PBEsol against the same structure relaxed again run on BiRbO3 in Pm-3m, compare: structure finished: energy in PBEsol above the lower structure in its try's report = 98 meV per atom
r2SCAN run on Bi4Hf3CsSb in P6/mmm finished: bulk modulus = 27 GPa
r2SCAN run on CaGeTe2 in R-3m finished: electronic permittivity = 12.05
r2SCAN run on TiScH3 in P4/nmm finished: root-mean-square Fermi velocity = 3.70 10⁵ m/s, plasma frequency along a = 4.20 eV, plasma frequency along b = 4.20 eV, plasma frequency along c = 1.68 eV
HSE06 run on AgCuMg2Sb2 in I-4c2, temperature: 300 (remark: k-mesh untested) finished: lattice thermal conductivity in its best direction at 300 K by the Boltzmann equation in HSE06 = 0.89 W/(m K), mean lattice thermal conductivity with one isotope of each element at 300 K by the Boltzmann equation in HSE06 = 0.88 W/(m K), lattice thermal conductivity along a at 300 K by the Boltzmann equation in HSE06 = 0.89 W/(m K), lattice thermal conductivity along b at 300 K by the Boltzmann equation in HSE06 = 0.89 W/(m K), lattice thermal conductivity along c at 300 K by the Boltzmann equation in HSE06 = 0.85 W/(m K)
r2SCAN run on Rh3Li2Si5(021) in Ibam finished: work function = 4.63 eV
r2SCAN run on TcIrMg2O6 in R3 finished: formation energy = -1.92 eV/atom
HSE06 run on SrCaS2 in R-3m finished: calculated band gap = 3.41 eV
r2SCAN run on IrPS in Pmn21 finished: formation energy = -0.85 eV/atom
r2SCAN run on Zn3Pr4Ca2 in I4/mmm (remark: 4f moments left out; the magnetic order is undecided) finished: magnetic moment = 0.00 μB/atom
r2SCAN+U run on beta-Cu2V2O7 in C2/c finished: largest atomic moment = 0.72 μB, magnetisation = 0.00 T, lead of parallel spins over the best other order = -8 meV per magnetic atom [measured: Cu2V2O7 (Fdd2): ordered moment 0.84 μB (for Cu, 5 K, neutron powder diffraction)]
HSE06 run on AlAsTe in Pnma finished: calculated band gap = 1.17 eV
r2SCAN run on LiCaCuGeS4 in Pc, (110) surface finished: surface energy = 0.39 J/m2
r2SCAN run on ordered K0.5Na0.5Si in I41/acd finished: shear modulus = 11 GPa, Young's modulus = 28 GPa
r2SCAN run on B4As3P in P-43m finished: shear modulus = 145 GPa, Young's modulus = 328 GPa
r2SCAN+rVV10 run on Lu2PoS2 in Immm finished: shear modulus = 29 GPa, Young's modulus = 73 GPa
PBEsol run on AlRe2Ti in Fm-3m finished: formation energy = -0.16 eV/atom
full matrix elements in PBEsol, on HSE06's bands run on Bi4Au3Y3 in I-43d, carriers: holes finished: hole mobility from full matrix elements = 23 cm²/(V s)
HSE06 run on CsLiWO4 in I-4 finished: magnetic moment = 0.00 μB/atom
r2SCAN run on Ti4N3 in C2/m finished: density = 5.15 g/cm³, energy above competing phases = 1 meV/atom, cohesive energy = 6.49 eV/atom, states at Fermi level = 0.48 per eV per atom
r2SCAN run on Os2CaO6 in P42/mnm, temperature: 300, grain: 50 finished: share of the heat-carrying phonons' scattering that is by four-phonon collisions at 300 K by the Boltzmann equation in r2SCAN = 2.8 %, free path beyond which half of the heat is carried at 300 K by the Boltzmann equation in r2SCAN = 69.8 nm, share of the lattice thermal conductivity in r2SCAN at 300 K that is left in grains of 50 nm = 44 %
HSE06+D3 run on HgI in P63/mmc finished: magnetic moment = 0.00 μB/atom
HSEsol run on HgS in Pa-3 finished: density = 8.62 g/cm³, energy above competing phases = 83 meV/atom [measured: HgS (P3121): density 8.09 g/cm³ (vermilion)]
r2SCAN run on NbCsO2F2(010) in Pc finished: ionization potential = 4.36 eV
r2SCAN+rVV10 run on BiTlSe2 in P63/mmc finished: bulk modulus = 43 GPa [measured: BiTlSe2 (R-3m): bulk modulus 35.1 GPa (powder, equation of state under pressure)]
r2SCAN run on MgCuAs in I-4c2, (001) surface finished: ionization potential = 4.08 eV
r2SCAN run on SrTa2Si4O14 in Cm finished: electronic permittivity by r2SCAN = 3.06
r2SCAN, from the optical spectrum run on Y2Ca2TeSe3 in I4/mmm finished: plasma energy of the free electrons = 4.45 eV
r2SCAN+rVV10 run on ScGeTe3 in R-3 finished: calculated band gap = 0.70 eV
r2SCAN run on SbAs3O6 in R3c finished: calculated least direct gap = 3.58 eV
HSE06 run on Sc2Ge2SeS4 in P-3m1 finished: calculated band gap = 1.35 eV
PBEsol run on NiBe4Zn in F-43m finished: phonon-limited resistivity at 300 K along the best direction = 10.73 μΩ cm, ratio of the highest to the lowest resistivity by direction = 1.00, phonon-limited resistivity at 77 K by Ziman's formula = 0.77 μΩ cm, rise of the phonon-limited resistivity with temperature at 300 K = 0.467 % per K, Drude lifetime of the electrons at 300 K = 29.4 fs, plasma energy in PBEsol = 3.94 eV